## trigonal Ba2SrAs2 [P-3m1, no. 164], -1.5% biaxial strain parallel to (0001)
PET-OMAD-S (machine-learned potential) results
remark: without LO-TO splitting
highest zone-center phonon frequency: 153 cm⁻¹

## monoclinic CaCdZnS3 [Cm, no. 8]
r2SCAN meta-GGA results
remark: without LO-TO splitting
highest zone-center phonon frequency: 311 cm⁻¹

## monoclinic Sr2LaSbO6 [C2/m, no. 12]
MACE-MPA-0 (machine-learned potential) results
formation energy: -2.78 eV per atom

## CaF2-type cobalt disilicide, +1% biaxial strain parallel to (110)
GFN1-xTB (tight binding) results
volume: 13.8 Å³ per atom
experiment: unstrained CoSi2 (Fm-3m): volume 12.87 Å³/atom (diffraction)

## CsNaMg2Sb2 [P4mm]
SCAN results
computed smallest direct gap: 1.215 eV

## tetragonal Ba3Sc2O6 [I4/mmm, no. 139]
r2SCAN meta-GGA results
remark: without LO-TO splitting
highest zone-center phonon frequency: 637 cm⁻¹

## Ca2LaTaO6 [R-3], at 20 GPa
r2SCAN meta-GGA results
lattice constant a: 5.766 Å
lattice constant c: 13.34 Å
density: 6.433 g/cm³
mean distance to the nearest neighbour: 2.038 Å
shortest distance from Ca to its first shell of neighbours: 2.199 Å
longest distance from Ca to its first shell of neighbours: 2.506 Å

## Ga3Al2As4Sb [R3m]
PET-OMat-S (machine-learned potential) results
formation energy: -0.33 eV per atom

## hexagonal LiGeSb [P6_3mc, no. 186]
DFT (PBEsol) results
elastic constant C33: 22.17 GPa
elastic constant C44: 14.39 GPa
Poisson's ratio (Hill average): 0.272
longitudinal speed of sound in a polycrystal: 3.159 km/s
transverse speed of sound in a polycrystal: 1.768 km/s
elastic Debye temperature: 205.9 K

## tetragonal silver aluminum sulfide [P-4m2, no. 115]
r²SCAN+D3(BJ)-ATM results
volume: 20.9 Å³ per atom
experiment: AgAlS2 (P3m1): volume 18.14 Å³/atom (diffraction)

## tetragonal ordered HgSn0.5Ge0.5P2 [I-4, no. 82]
OFR2 results
volume: 23.7 Å³ per atom

## TiNbO4 [I-4m2], +1% uniaxial strain along [001]
DFT (PBEsol) results
lowest optical phonon at the zone centre (negative if imaginary): 123.0 cm⁻¹

## trigonal Sn3S2Se2Te2 [P3m1, no. 156]
r²SCAN+D3(BJ) results
lowest optical phonon at the zone centre (negative if imaginary): 17.91 cm⁻¹

## Ag2CdSiTe4 [I-42m]
PET-OMAD-S (machine-learned potential) results
lowest optical phonon at the zone centre (negative if imaginary): 30.27 cm⁻¹

## EuLiSF [P4/nmm]
DFT (PBEsol) results
computed band gap: 0.15 eV

## tetragonal CZTS [I-42m, no. 121]
AM05 results
volume: 19.9 Å³ per atom
experiment: Cu2ZnSnS4 (I-4): volume 20.02 Å³/atom (293 K, diffraction)